Calculated properties

According to optB88-vdW, tetragonal Hf₂Ag (space group I4/mmm) has a volume of 20.7 Å³/atom.

According to PET-MAD-S 1.6 (machine-learned potential), hexagonal Sc₃Ga₄Si₂ (space group P6̄2m) has a volume of 17.5 Å³/atom.

At the PBEsol level, tetragonal WAl (space group P4/nmm) shows a volume of 15.2 Å³/atom.

According to PBEsol, tetragonal copper(II) oxide (space group P4₂/mmc) has a volume of 10.7 Å³/atom. Measurements on CuO (C2/c) find a volume of 10.11 Å³/atom (diffraction).

At the WC level, GeO2 (space group Pa-3) shows a volume of 8.9 Å³/atom. Experiment gives GeO2 (P42/mnm) a volume of 9.26 Å³/atom (diffraction).

According to HSE06, orthorhombic Zn₂SbTe (space group Amm2) has a volume of 24.1 Å³/atom.

At the r²SCAN level, hexagonal YScCS (space group P6₃mc) shows a volume of 17.3 Å³/atom.

At the HSE06 level, CuCd2GaSe4 (space group I-4) (-3.6% biaxial strain in the (110) plane) shows a volume of 24.3 Å³/atom.